- IrSn2 (space group Fm-3m): SevenNet-0 (machine-learned potential) energy of formation -0.29 eV/atom
- monoclinic CuNb$_{3}$O$_{8}$ (space group No. 15): HISS calculated smallest direct gap 2.595 eV, hole mass (harmonic mean over directions) 4.055 m_e; vs observed: CuNb3O8 (P21/c): smallest direct gap = 1.45 eV (powder, optical absorption edge)
- In2Al3P5 (space group R-3m): DFT (r2SCAN) density of states within about 0.2 eV of the Fermi level 0.387 states/eV per atom
- trigonal Li$_{2}$SrO$_{2}$ (space group No. 164): WC (remark: doubtful: it includes the strain energy of another functional's geometry) energy of formation -2.19 eV/atom
- tetragonal SrMgZn (space group No. 129): hybrid DFT (HSE06) energy of formation -0.16 eV/atom
- orthorhombic Cs$_{2}$Ag$_{2}$ZrS$_{4}$ (space group No. 21): DFT (r2SCAN) (remark: doubtful) mean electron mass 0.61 m_e
- hexagonal Sc$_{2}$GeN (space group No. 194): MACE-MPA-0 (machine-learned potential) volume 15.5 Å³/atom
- Cd4ZnS5 (space group I-4m2): DFT (PBEsol) elastic constant C13 57.10 GPa, elastic constant C33 81.68 GPa, elastic constant C44 28.44 GPa, Poisson's ratio (Hill average) 0.360, longitudinal speed of sound in a polycrystal 4.365 km/s, transverse speed of sound in a polycrystal 2.042 km/s
- rhombohedral PtS$_{2}$ (platinum disulfide) (space group No. 166), -1.2% biaxial strain parallel to (0001): evGW0@r²SCAN calculated smallest direct gap 1.701 eV
- trigonal Cu$_{3}$CdZn$_{2}$S$_{6}$ (space group No. 156): DFT-LDA (remark: doubtful: it includes the strain energy of another functional's geometry) energy of formation -0.49 eV/atom
- Ag2ScGe (space group P4/mmm): DFT (PBEsol) volume 17.6 Å³/atom
- GaAl2BAs4 (space group R3m): DFT (PBEsol) energy of formation -0.15 eV/atom